Simulation summary

Formula  Space group  Method  Remark  Result  observed
MnMoO4·H2O  P-1, no. 2  r2SCAN+U+rVV10  -  maximum on-site magnetic moment 4.19 μ_B; μ_0M_s 0.00 T; energy of the lowest non-ferromagnetic order relative to the ferromagnetic state -4 meV per magnetic atom  -
NaMoF4  P2/c  PBE  -  maximum on-site magnetic moment 0.75 μ_B; μ_0M_s 0.00 T; energy of the lowest non-ferromagnetic order relative to the ferromagnetic state -238 meV per magnetic atom  -
SrNi3  R-3m, no. 166  r²SCAN  -  maximum on-site magnetic moment 0.54 μ_B; μ_0M_s 0.20 T; magnitude of the spin polarization at the Fermi level 57 %  -
FeSbO4  P-42_1m, no. 113  HSE06  -  maximum on-site magnetic moment 4.04 μ_B; μ_0M_s 0.00 T; energy of the lowest non-ferromagnetic order relative to the ferromagnetic state -80 meV per magnetic atom  -
CrOF2  C2/c  r2SCAN+U+rVV10  -  maximum on-site magnetic moment 1.84 μ_B; μ_0M_s 0.53 T; magnitude of the spin polarization at the Fermi level 100 %; energy of the lowest non-ferromagnetic order relative to the ferromagnetic state 5 meV per magnetic atom  -
Ba4Ni3O9  P-6m2, no. 187  r2SCAN+U  -  maximum on-site magnetic moment 1.65 μ_B; μ_0M_s 0.00 T; energy of the lowest non-ferromagnetic order relative to the ferromagnetic state -1 meV per magnetic atom  -
YCrF6  Fm-3m, no. 225  r2SCAN+U  -  maximum on-site magnetic moment 2.41 μ_B; μ_0M_s 0.00 T; energy of the lowest non-ferromagnetic order relative to the ferromagnetic state -1 meV per magnetic atom  -
CuNiBr4  Pc  r2SCAN+U+rVV10  -  maximum on-site magnetic moment 1.62 μ_B; μ_0M_s 0.00 T; energy of the lowest non-ferromagnetic order relative to the ferromagnetic state -3.5 meV per magnetic atom  -
Cr2SbO6  P4_2/mnm, no. 136  r2SCAN+U  -  maximum on-site magnetic moment 2.16 μ_B; μ_0M_s 0.63 T; magnitude of the spin polarization at the Fermi level 100 %; energy of the lowest non-ferromagnetic order relative to the ferromagnetic state 25 meV per magnetic atom  -
Ca2Cu3O4Cl2  I4/mmm, no. 139  r²SCAN  -  maximum on-site magnetic moment 0.63 μ_B; μ_0M_s 0.00 T; energy of the lowest non-ferromagnetic order relative to the ferromagnetic state -73 meV per magnetic atom  -
NaVO(PO4)  Cmme, no. 67  r²SCAN  -  maximum on-site magnetic moment 0.69 μ_B; μ_0M_s 0.00 T; energy of the lowest non-ferromagnetic order relative to the ferromagnetic state -1 meV per magnetic atom  -
Bi2FeO2F4  P2_1/c, no. 14  r2SCAN+U  -  maximum on-site magnetic moment 3.44 μ_B; μ_0M_s 0.00 T; energy of the lowest non-ferromagnetic order relative to the ferromagnetic state -16 meV per magnetic atom  -
FeScO2  R-3m  r2SCAN+U  -  maximum on-site magnetic moment 2.89 μ_B; μ_0M_s 0.67 T; magnitude of the spin polarization at the Fermi level 82 %; energy of the lowest non-ferromagnetic order relative to the ferromagnetic state 7 meV per magnetic atom  -
Fe2RhSi  F-43m, no. 216  PBE  -  maximum on-site magnetic moment 2.85 μ_B; μ_0M_s 1.17 T; magnitude of the spin polarization at the Fermi level 52 %; energy of the lowest non-ferromagnetic order relative to the ferromagnetic state 109 meV per magnetic atom  -
RbFeF4  I4_1/a, no. 88  r2SCAN+U  -  maximum on-site magnetic moment 3.89 μ_B; μ_0M_s 0.00 T; energy of the lowest non-ferromagnetic order relative to the ferromagnetic state -2 meV per magnetic atom  -
Sc2Ti2Ru7As6  Fmmm, no. 69  r²SCAN  the magnetic order is undecided  maximum on-site magnetic moment 0.16 μ_B; μ_0M_s 0.06 T; magnitude of the spin polarization at the Fermi level 5 %; energy of the lowest non-ferromagnetic order relative to the ferromagnetic state 1 meV per magnetic atom  -
NaFe2O4  P2_1/m, no. 11  r²SCAN  the magnetic order is undecided  maximum on-site magnetic moment 3.68 μ_B; μ_0M_s 0.00 T; magnitude of the spin polarization at the Fermi level 0.0 %; energy of the lowest non-ferromagnetic order relative to the ferromagnetic state -91 meV per magnetic atom  -
alpha-NaFeO2  -  r2SCAN+U  -  maximum on-site magnetic moment 4.03 μ_B; μ_0M_s 0.00 T; energy of the lowest non-ferromagnetic order relative to the ferromagnetic state -1 meV per magnetic atom  saturation moment per atom = 1.25 μB (in a saturating field, pulsed-field magnetization to 25 T); NaFeO2 (β, Pna21): ordered moment = 4.2 μB (for Fe, 290 K)
Co2VGe  Fm-3m, no. 225  r²SCAN  -  maximum on-site magnetic moment 1.20 μ_B; μ_0M_s 0.75 T; magnitude of the spin polarization at the Fermi level 100 %; energy of the lowest non-ferromagnetic order relative to the ferromagnetic state 94 meV per magnetic atom  -
FeAl4(PO4)5  P-1  r2SCAN+rVV10  -  maximum on-site magnetic moment 3.77 μ_B; μ_0M_s 0.00 T; energy of the lowest non-ferromagnetic order relative to the ferromagnetic state -16 meV per magnetic atom  -
BaMo2O4  Cmcm, no. 63  r2SCAN+U  -  maximum on-site magnetic moment 1.66 μ_B; μ_0M_s 0.00 T; energy of the lowest non-ferromagnetic order relative to the ferromagnetic state -122 meV per magnetic atom  -
Mn3RhN antiperovskite  -  r²SCAN  -  maximum on-site magnetic moment 3.17 μ_B; μ_0M_s 0.00 T; magnitude of the spin polarization at the Fermi level 0.0 %; energy of the lowest non-ferromagnetic order relative to the ferromagnetic state -192.6 meV per magnetic atom  -
Li2MnTiO4  C2, no. 5  r2SCAN+U  -  maximum on-site magnetic moment 4.06 μ_B; μ_0M_s 0.00 T; energy of the lowest non-ferromagnetic order relative to the ferromagnetic state -48 meV per magnetic atom  -
Ni4CoO4(PO4)  I-4m2, no. 119  r²SCAN  -  maximum on-site magnetic moment 2.59 μ_B; μ_0M_s 0.34 T  -
NaCrSe2  Fd-3m, no. 227  r²SCAN  -  maximum on-site magnetic moment 3.02 μ_B; μ_0M_s 0.43 T; energy of the lowest non-ferromagnetic order relative to the ferromagnetic state 27 meV per magnetic atom  NaCrSe2 (R-3m): ordered moment = 2.3 μB (for Cr, neutron diffraction), saturation moment per atom = 0.75 μB (single crystal, in a saturating field, 2 K, SQUID magnetometry)
SrYFeO4  Pmma, no. 51  r2SCAN+U  -  maximum on-site magnetic moment 3.82 μ_B; μ_0M_s 0.00 T; energy of the lowest non-ferromagnetic order relative to the ferromagnetic state -300 meV per magnetic atom  -
Cr2Se2Cl  Pnma  r²SCAN  -  maximum on-site magnetic moment 3.42 μ_B; μ_0M_s 0.78 T; magnitude of the spin polarization at the Fermi level 100 %; energy of the lowest non-ferromagnetic order relative to the ferromagnetic state 4 meV per magnetic atom  -
MnRuOs3  Cmcm  r²SCAN  -  maximum on-site magnetic moment 2.89 μ_B; μ_0M_s 0.00 T; magnitude of the spin polarization at the Fermi level 0.0 %; energy of the lowest non-ferromagnetic order relative to the ferromagnetic state -153 meV per magnetic atom  -
GdRuPH  P4/nmm, no. 129  r²SCAN  -  maximum on-site magnetic moment 6.91 μ_B; μ_0M_s 1.43 T; magnitude of the spin polarization at the Fermi level 13 %; energy of the lowest non-ferromagnetic order relative to the ferromagnetic state 8 meV per magnetic atom  -
Gd6ReC3  C2/m, no. 12  r²SCAN  -  maximum on-site magnetic moment 6.99 μ_B; μ_0M_s 2.20 T; magnitude of the spin polarization at the Fermi level 77 %  -
NaThPo2  Fm-3m  r2SCAN+rVV10  -  maximum on-site magnetic moment 0.44 μ_B; μ_0M_s 0.09 T; magnitude of the spin polarization at the Fermi level 88 %; energy of the lowest non-ferromagnetic order relative to the ferromagnetic state 10 meV per magnetic atom  -
In2CrAsTe3  R3m, no. 160  r2SCAN+rVV10  the magnetic order is undecided  maximum on-site magnetic moment 3.30 μ_B; μ_0M_s 0.00 T; energy of the lowest non-ferromagnetic order relative to the ferromagnetic state -1 meV per magnetic atom  -